Simulation summary

Fe2PtNi in I4/mmm, (100) surface, 3.6 Å film | r2SCAN | theoretical energy gap 0.00 eV
RhPt₅ in Cmmm | HSE06 | theoretical energy gap 0.00 eV
PbSbO₂I, thin film exposing the (110) face, film thickness ~11 Å, plane indexed on the ordered lattice, Br replacing the outermost I atoms | HSE06 | theoretical energy gap 3.31 eV
Re₂SSe₂Te in P-1, atomically thin sheet, layer count 2 | GW (G0W0@r2SCAN) | theoretical energy gap 1.77 eV
Ba2ThCu2S5 in C2/m, (010) surface, 6.1 Å film | HSE06 | theoretical energy gap 1.40 eV [measured: bulk Ba2ThCu2S5 (C2/m): band gap 1.86 eV (single crystal, single-crystal optical measurement)]
Mg4AlSn in P4/mmm, (101) surface, 7.7 Å film | HSE06 | theoretical energy gap 0.00 eV
AgZnPS4 in I-4, (100) surface, 14.2 Å film | GAM | theoretical energy gap 2.71 eV [measured: bulk AgZnPS4 (Pna21): band gap 2.76 eV (powder, optical gap)]
ZrCoC in P-62m, (10-10) facet, 10.3 Å slab | r2SCAN+rVV10 | theoretical energy gap 0.00 eV
NbW₄ in C2/m, (110) facet, 4.2 Å slab | HSE06 | theoretical energy gap 0.00 eV
Pt5Ni in Cmmm | HSE06 | theoretical energy gap 0.00 eV
La2Sb in P4/nmm, (101) surface, 4.1 Å film | r2SCAN | theoretical energy gap 0.00 eV [measured: bulk La2Sb (I4/mmm): band gap 0 eV (a metal, no gap)]
TaCo in Cmcm, (010) facet, 4.1 Å slab | r2SCAN | theoretical energy gap 0.00 eV
ordered Mg₀.₇₅Zn₀.₂₅Au in P4/mmm, (110) facet, 6.9 Å slab | PBEsol | theoretical energy gap 0.00 eV
BaPd2InAl in P4/nmm, (100) surface, 9.1 Å film | r2SCAN+rVV10 | theoretical energy gap 0.00 eV
Ti₂CPb in C2/m | HSE12s | theoretical energy gap 0.00 eV
FeNiTi₂O₆ in R3 | N12-SX | theoretical energy gap 2.41 eV